Simulation summary

Al2InSb3 [P3m1], uniaxially strained by +1% along [0001], zero transverse strain by GW (G0W0 from PBE) → calculated lowest direct band-gap energy E_dir 1.156 eV
Fe5Mn2 [R-3m], under uniaxial strain of +3% in the [0001] direction by PBE (remark: doubtful) → DOS within ~0.2 eV of E_F 1.807 states/eV per atom, strain energy 14.54 meV atom⁻¹, uniaxial stress (tension positive) 14.50 GPa
ordered MgSn0.5Ge0.5O3 [R3], under uniaxial strain of -1.6% in the [1-100] direction by rigid-ion Morse (force field) → strain energy 2.265 meV atom⁻¹, uniaxial stress (tension positive) -4.276 GPa
ZrTaGe2 [R-3m] by PET-OMat-S (machine-learned potential) → frequency of the lowest Γ-point optical mode (negative values denote imaginary frequencies) 119.8 cm-1
ordered Al0.75In0.25P [Pm-3m] by SCAN → DOS within ~0.2 eV of E_F 0.410 states/eV per atom
Zn2HgSeTe2 [P3m1], +4.5% isotropic strain within the (10-10) plane by PET-OMAD-S (machine-learned potential) (remark: without LO-TO splitting) → highest optical phonon frequency at Γ 190 cm-1
Ag3Cl2Br [P-6m2] by PBE (remark: doubtful) → reciprocal of the direction-averaged inverse hole effective mass 1.038 mₑ
Ge2SiC [Pmm2], under 5 GPa by GFN1-xTB (tight binding) → DOS within ~0.4 eV of E_F 0.220 states/eV per atom
SiGe [P21/m], -1% biaxial strain in the (001) plane by GFN1-xTB (tight binding) → frequency of the lowest Γ-point optical mode (negative values denote imaginary frequencies) 67.09 cm-1
AlKNa2F6 [Fm-3m] by PET-MAD-S 1.6 (machine-learned potential) → volume 15.0 Å^3/atom
Al2CuTi3 [P2/m], (001) in-plane biaxial strain of +2%, no out-of-plane cell relaxation by PBE → DOS within ~0.2 eV of E_F 1.024 states/eV per atom, spin polarisation near the Fermi level -7.66 %, maximum site-projected spin moment 0.387 μB, strain energy 10.03 meV atom⁻¹, avg. in-plane stress (+ = tension) 5.064 GPa
rutile-type silicon dioxide, under 3 GPa by PBEsol → calculated bandgap 5.32 eV [experimental value: SiO2 (P42/mnm) at ambient pressure: optical gap = 8.75 eV (single crystal, 290 K, optical absorption threshold)]
Ag2BiNbO6 [R-3] by optB88-vdW (remark: doubtful: it includes the strain energy of another functional's geometry) → formation energy -1.42 eV/atom
Cu4AgIr [Pm] by LDA → DOS within ~0.2 eV of E_F 0.551 states/eV per atom
SnHgBr6, two-dimensional structure by PBE → electron band mass 1.34 mₑ
VHfN2 [P-6m2], in the HfTaN2 lattice by optB88-vdW → DOS within ~0.2 eV of E_F 0.480 states/eV per atom, average Fermi velocity 2.855 10⁵ m/s
In2GaSbAs2 [I-4m2] by PBE → volume 29.7 Å^3/atom
1T-hafnium diselenide [P-3m1], uniaxially strained by +1.6% along [11-20], zero transverse strain by PBE+D3(BJ) → mean distance to the closest neighbouring atom 2.665 Å, shortest Hf–X distance (X in the first shell) 2.665 Å, longest Hf bond length in the first coordination shell 2.677 Å
quartz-type germania by PBE → calculated lowest direct band-gap energy E_dir 3.536 eV [experimental value: band gap = 6.6 eV (hexagonal, quartz type)]
Ge3Pb2C3 [P3m1] by PET-OMat-S (machine-learned potential) → volume 17.9 Å^3/atom
Nb2PbCaO6 [Amm2], under uniaxial strain of -3% in the [100] direction by PBEsol → DOS within ~0.2 eV of E_F 0.320 states/eV per atom, strain energy 12.38 meV atom⁻¹, uniaxial stress (tension positive) -10.92 GPa
CoLi2GeO4 [P2/m], under uniaxial strain of +1% in the [010] direction by rigid-ion Morse (force field) → volume 9.0 Å^3/atom
B2NP [P-6m2] by LDA → frequency of the lowest Γ-point optical mode (negative values denote imaginary frequencies) -239.3 cm-1
ordered GaP0.5Sb0.5 [P-4m2] by r2SCAN → energy per atom referenced to the R3m atomic arrangement -12.64 meV atom⁻¹